Benchmark for K2TiSi6O15 (P21)

Volume: calculated: r2SCAN meta-GGA 13.61 Å³/atom | expt.: 13.58 Å³/atom (293 K, diffraction)